DFT results

crystal; symmetry; case; measured; method; remark; result
Sr2ZrPbO6; P4mm; on the lattice of Sr2ZrTiO6; -; DFT (PBE); -; electron effective mass 0.28 mₑ
SnIn6Au2; P-3m1; ordering with P-3m1 symmetry, 33% of pairs unlike; -; DFT (PBEsol); doubtful; density of states within about 0.4 eV of the Fermi energy 0.337 states/eV per atom
GeTiO3; Pm-3m; -; -; DFT (PBEsol); without LO-TO splitting; maximum zone-center phonon frequency (no LO-TO splitting) 576 cm⁻¹
Ga2In3P3As2; Imm2; biaxial ε∥ = +1.5%, (010) plane; -; DFT-LDA; doubtful: the gap is so narrow that the bands may be inverted; electron effective mass 0.03 mₑ
Au3Be4In; R3; -; -; DFT (PBEsol); doubtful: it includes the strain energy of another functional's geometry; E_f -0.03 eV atom⁻¹
PtCo; Pm-3m; -; PtCo (P4/mmm): volume = 13.34 Å³/atom (diffraction); DFT (PBE); -; volume per atom 13.8 Å3/atom
NbTaN2; Pmm2; -; -; DFT (PBEsol); -; volume per atom 10.7 Å3/atom
InMo4Se8; F-43m; uniaxial strain ∥ [110]: +3%, transverse dimensions constant; -; DFT (PBEsol); doubtful: the cells may differ in a second way, such as a distortion that only some of them made, so their differences needn't come from the stated change; total magnetic moment per atom 0.07 μB/atom